Calculated properties

| formula | space group | case | method | remark | result | experimental value |
|---|---|---|---|---|---|---|
| Cl6 Cs2 Ge1 Mg1 | Fm-3m | - | HSE12 | - | mean atomic volume 28.1 A^3/atom | - |
| Y2ScAl6 | P6/mmm | on the lattice of Y2ScGa6 | HSE06 | doubtful | near-Fermi-level density of states (DOS, window half-width ≈ 0.2 eV) 0.431 states/eV per atom | - |
| Pt3 Rh1 | P4/mmm | - | HSE06 | doubtful | mean Fermi speed 4.356 10⁵ m/s | - |
| F2 Mn2 O1 Sr2 Te2 | I4/mmm | - | LDA+U | - | largest local magnetic moment (spin contribution) 4.480 μB | - |
| Cd1 Fe2 Y3 | P4/mmm | on the lattice of Y3Fe2Zn | r²SCAN | doubtful: it relaxed to a cell whose proportions differ from the given one's by over 8%; without LO-TO splitting | highest-frequency Γ mode without LO–TO splitting 196 1/cm | - |
| S4 Se6 Sn4 Zr1 | P3m1 | - | PET-OMAD-S+D3(BJ) (machine-learned potential) | - | G$_{Hill}$ 24.09 GPa; aggregate Young's modulus Y (VRH) 61.04 GPa; elastic stiffness constant C$_{11}$ 117.3 GPa; elastic stiffness constant C$_{12}$ 35.33 GPa; elastic stiffness constant C$_{13}$ 25.06 GPa; elastic stiffness constant C$_{33}$ 41.64 GPa | - |
| Cu1 Hf1 Pd1 Si2 | I-4m2 | - | PBEsol | - | elastic stiffness constant C$_{33}$ 281.3 GPa; elastic stiffness constant C$_{44}$ 82.57 GPa; ν$_H$ 0.323; isotropic aggregate V$_P$ 5.384 km/s; aggregate shear-wave velocity V$_S$ 2.751 km/s; elastic Debye temperature θ$_D$ 375.4 K | - |
| D019 WIr3 | P63/mmc | - | r²SCAN | - | mean atomic volume 14.4 A^3/atom | volume 14.35 Å³/atom (diffraction) |
| N3 Ti2 Zr4 | Cm | - | PBEsol | - | ρ(300 K) 117.6 uOhm cm | - |
| indium vanadate-V | - | - | HSE12s | - | calculated electronic band gap 3.33 eV | - |
| Ca1 O3 Pd1 | P6$_3$22 | - | LDA | - | mean atomic volume 12.9 A^3/atom | - |
| Al1 Ga2 In1 S4 Se2 | P1 | - | WC | doubtful: it includes the strain energy of another functional's geometry | energy relative to the composition-weighted average of InGaS$_2$Se and AlGaS$_2$Se in their Cm forms -2.215 meV atom⁻¹ | - |
| Ga6 In2 S1 Se7 | P3m1 | -0.5% biaxial strain in the (0001) plane | rVV10 | - | lowest q = 0 optical phonon frequency ν$_{opt}$ (minus sign if imaginary) 11.49 1/cm | - |
| S1 Se2 Te1 Zn4 | Pmm2 | +1.2% shear strain between [100] and [010] | PBEsol | without LO-TO splitting | highest-frequency Γ mode without LO–TO splitting 286 1/cm | - |
| Mn1 Ni5 P1 | P4/mmm | - | r²SCAN | - | lowest q = 0 optical phonon frequency ν$_{opt}$ (minus sign if imaginary) 150.8 1/cm | - |
| C11b TaNi$_2$ | - | - | HSE06 | - | mean atomic volume 12.9 A^3/atom | volume 13.11 Å³/atom (diffraction) |
| BaCu2VS4 | I222 | - | r²SCAN | - | density ρ 4.044 g/cm³; mean NN distance 2.316 angstrom; a-axis length 6.067 angstrom; b 7.367 angstrom; unit-cell edge length c 8.151 angstrom; mean Cu–neighbor distance (5 nearest neighbors) 2.617 angstrom | - |
| As2 Ni2 Ti1 | P-3m1 | - | PET-OMat-S (machine-learned potential) | - | formation energy per atom -0.48 eV atom⁻¹ | - |
| HfSb2 | I4/mcm | - | MS-B86bl | - | mean atomic volume 23.4 A^3/atom | HfSb2 (Pnnm): volume 24.00 Å³/atom (diffraction) |
| ordered Ga$_{0.5}$Al$_{0.5}$N | Pmn2$_1$ | -4.5% biaxial strain in the (001) plane | PBEsol on HSE06 bands with spin–orbit coupling | - | mean mobility of electrons over crystal directions at 300 K 725.2 cm²/(V s); average electron mobility μ$_e$ parallel to the strain plane at 300 K 686.1 cm²/(V s); out-of-plane component of the electron mobility μ$_n$ under in-plane strain (300 K) 803.5 cm²/(V s); 300 K hole mobility μ$_p$, avg. over crystal directions 77.36 cm²/(V s); average μ$_h$ in the strain plane at 300 K 96.01 cm²/(V s); hole mobility perpendicular to the strained plane at 300 K 40.05 cm²/(V s) | Ga0.5Al0.5N (alloy, P63mc): electron mobility 33.6 cm²/(V s) (film, doped, 1.4e+18 carriers per cm³, 295 K, Hall mobility, van der Pauw Hall effect); Ga0.5Al0.5N (alloy, wurtzite, P63mc): hole mobility 2.7 cm²/(V s) (film, 2.2e+17 carriers per cm³, p-type, Mg-doped, on AlN/sapphire template) |
| ordered MgS$_{0.8}$Te$_{0.2}$ | I-4m2 | +2.25% biaxial strain in the (001) plane, other dimensions held | SevenNet-0 (machine-learned potential) | - | total energy per atom referenced to zero strain 7.529 meV atom⁻¹; average of the two in-plane principal stresses (tension taken as positive) 2.065 GPa | - |
| Mg2 O8 Pb1 Sn1 Zn2 | C2/m | on the lattice of Mg2Zn2SnGeO8 | HSE12 | - | calculated lowest direct band-gap energy E$_{dir}$ 3.818 eV | - |
| Sc2Ti4C3 | C2/m | - | HSE06 | - | lowest q = 0 optical phonon frequency ν$_{opt}$ (minus sign if imaginary) 177.4 1/cm | - |
| Cl2 I1 Li1 | P6$_3$/mmc | - | HSE06 | doubtful: the cell is unstable against strain in DFT | elastic stiffness constant C$_{11}$ 22.70 GPa; elastic stiffness constant C$_{12}$ 10.74 GPa; elastic stiffness constant C$_{13}$ 11.20 GPa; elastic stiffness constant C$_{33}$ 91.69 GPa; elastic stiffness constant C$_{44}$ -1.82 GPa | - |